DFT results

(111)-oriented CaF2-type cobalt disilicide surface, 15.3 Å film by GGA-PBE -> electron work function 5.08 eV [measured: CoSi2 (Fm-3m): work function = 4.4 eV]
(11-20)-oriented CoAg surface [R-3m], 8.1 Å film by GGA-PBE -> electron work function 4.13 eV
1T-tantalum disulfide, 2D slab, 1 layer by LDA -> electron work function 5.28 eV [measured: TaS2 (P-3m1): work function = 5.2 eV]
hafnium ditelluride [P-3m1], 2D slab, 3 layers by LDA -> electron work function 5.04 eV
(001)-oriented Sn4Ge3 surface [C2/m], 12.3 Å film by r²SCAN -> electron work function 4.29 eV
ZrWC2, thin (11-20)-oriented layer, about 9 Å thick (on the ordered crystal's own axes) by GGA-PBEsol -> electron work function 3.89 eV
(110)-oriented fcc ruthenium surface, 6.7 Å film by GGA-PBEsol -> electron work function 4.48 eV [measured: Ru (P63/mmc): work function = 4.52 eV (mean of literature values, surface cleanliness less certain)]
(001)-oriented bcc iron surface, 8.5 Å film by LDA -> electron work function 4.31 eV [measured: work function = 4.67 eV ((001) face)]
NbSSe [P63mc], sheet, 2 layers by GGA-PBE (remark: doubtful) -> electron work function 5.86 eV
(110)-oriented body-centered cubic tantalum surface, 4.7 Å film by r²SCAN -> electron work function 4.67 eV [measured: work function = 4.8 eV (bcc, (110) face)]
Ge2P2Te [P-3m1], 2D slab, 3 layers by GGA-PBEsol -> electron work function 5.19 eV
lutetium diboride, thin (11-20)-oriented layer, about 10 Å thick, with Y for the outermost Lu by LDA -> electron work function 3.22 eV
VNi2, thin (010)-oriented layer, about 7 Å thick by AM05 -> electron work function 3.99 eV
(010)-oriented Fe3Co2 surface [Fmmm], 7.9 Å film by GGA-PBEsol -> electron work function 4.97 eV
(11-20)-oriented HfTiVN3 surface [P3m1], 7.7 Å film by r²SCAN+rVV10 (remark: doubtful) -> electron work function 3.43 eV
trigonal Te [P3121], (0001) surface, 14.0 Å film by GGA-PBEsol -> electron work function 4.66 eV [measured: Te (P3121): work function = 5 eV (photoelectric)]